| formula | symmetry | case | theory | remark | result | experiment |
|---|---|---|---|---|---|---|
| Mg2SiSe4 | I-42m | - | r2SCAN+rVV10 | - | averaged Mg self-IFC 96 N/m; averaged Si self-IFC 258 N/m; averaged Se self-IFC 132 N/m | - |
| Lu(CH3ON)2(HCO2)3 | C2 | - | DFT (r2SCAN) | - | high-frequency dielectric constant 2.59; ionic contribution to the dielectric constant 3.65; refractive index 1.61; birefringence 0.046; below-gap reflectance 0.055; electronic dipole polarizability 19.8 Å³ per formula unit | - |
| 2H-gallium(II) sulfide | - | 300 K | r2SCAN+rVV10 | - | κL along a 39 W/mK; phonon thermal conductivity along b 39 W/mK; LTC along the c-axis 2.2 W/mK | thermal conductivity = 10 W/(m K) (single crystal, in the basal plane, 295 K, steady-state heat flow) |
| Ca6Bi2AsP | P21/c | - | r2SCAN+rVV10 | - | RMS atomic displacement (As, a axis, 298 K) 0.103 Å; square root of the b-axis mean-square displacement of As at 298 K 0.096 Å; root mean square atomic displacement (As, ∥ c, 298 K) 0.106 Å; RMS atomic displacement (P, a axis, 298 K) 0.102 Å; square root of the b-axis mean-square displacement of P at 298 K 0.096 Å; root mean square atomic displacement (P, ∥ c, 298 K) 0.099 Å | - |
| theta-alumina | - | p-type carriers | HSE06 + spin-orbit coupling | - | peak relaxation-time-normalized power factor at 300 K 9.3 ×10¹⁰ W/(m K² s); peak relaxation-time-normalized power factor at 600 K 23 ×10¹⁰ W/(m K² s); peak relaxation-time-normalized power factor at 900 K 33 ×10¹⁰ W/(m K² s) | - |
| Ga2TeSeS | Cc | - | r2SCAN+rVV10 and r2SCAN | signs depend on the cell's orientation | piezoelectric constant e31 0.01 C/m²; piezoelectric constant e32 -0.16 C/m²; piezoelectric constant e33 0.27 C/m²; piezoelectric constant e35 0.00 C/m² | - |
| Ho2O2Se | P-3m1 | electron transport | hybrid DFT (HSE06) | - | thermoelectric power at 600 K and a carrier density of 1e+18 cm⁻³ -600 uV/K; thermoelectric power at 600 K and a carrier density of 1e+19 cm⁻³ -402 uV/K; thermoelectric power at 600 K and a carrier density of 1e+20 cm⁻³ -213 uV/K; thermoelectric power at 600 K and a carrier density of 1e+21 cm⁻³ -70 uV/K | - |
| hafnium triselenide | P2_1/m | p-type carriers | HSE06 + spin-orbit coupling | - | thermoelectric power at 300 K and a carrier density of 1e+18 cm⁻³ 480 uV/K; thermoelectric power at 300 K and a carrier density of 1e+19 cm⁻³ 287 uV/K; thermoelectric power at 300 K and a carrier density of 1e+20 cm⁻³ 121 uV/K; thermoelectric power at 300 K and a carrier density of 1e+21 cm⁻³ 37 uV/K | - |